tetragonal Tl4GaBr5 (thallium gallium bromide) (No. 139) was studied in r2SCAN+rVV10, where its mean atomic volume equals 34.7 Å3/atom.
Within r²SCAN, NiAg2Zn5 (I4/mmm) is found to have a mean atomic volume of 14.1 Å3/atom.
Within r²SCAN, tetragonal Zr2NbRu5B2 (zirconium niobium ruthenium boride) (No. 127) is found to have a mean atomic volume of 13.8 Å3/atom.
hexagonal Eu2Co12P7 (europium cobalt phosphide) (No. 174) was studied in r²SCAN, where its mean atomic volume equals 12.1 Å3/atom.
tetragonal Sc2CrZnC (scandium chromium zinc carbide) (No. 123) was studied in r²SCAN, where its mean atomic volume equals 16.1 Å3/atom.
Within r²SCAN, Fe6Si (R-3m) is found to have a mean atomic volume of 11.5 Å3/atom.
tetragonal intermetallic TiRhCuZn (No. 119) was studied in r²SCAN, where its mean atomic volume equals 13.5 Å3/atom.
monoclinic UNpO5 (uranium neptunium oxide) (No. 15) was studied in r²SCAN, where its mean atomic volume equals 16.1 Å3/atom.
Within r²SCAN, perovskite NaMgH3 is found to have a mean atomic volume of 11.0 Å3/atom. Experimentally, it has a volume of 11.38 Å³/atom (diffraction).
monoclinic intermetallic Ta3NbRu (No. 12) was studied in r²SCAN, where its mean atomic volume equals 17.0 Å3/atom.
Within r2SCAN+rVV10, triclinic C8H12BClN4Se2Zn (No. 2) is found to have a mean atomic volume of 11.0 Å3/atom.
Within r²SCAN, monoclinic Y3S4 (yttrium sulfide) (No. 12) is found to have a mean atomic volume of 24.5 Å3/atom.
Within r2SCAN+U, rhombohedral Cs2URe3O12 (cesium uranium rhenium oxide) (No. 166) is found to have a mean atomic volume of 15.8 Å3/atom.
orthorhombic CeGdAl2O6 (cerium gadolinium aluminum oxide) (No. 44) was studied in r2SCAN+U, where its mean atomic volume equals 10.6 Å3/atom.
Within r²SCAN, rhombohedral CaCd2NpO6 (calcium cadmium neptunium oxide) (No. 146) is found to have a mean atomic volume of 14.1 Å3/atom.
Y6Ni2Au (Immm) was studied in r²SCAN, where its mean atomic volume equals 24.5 Å3/atom.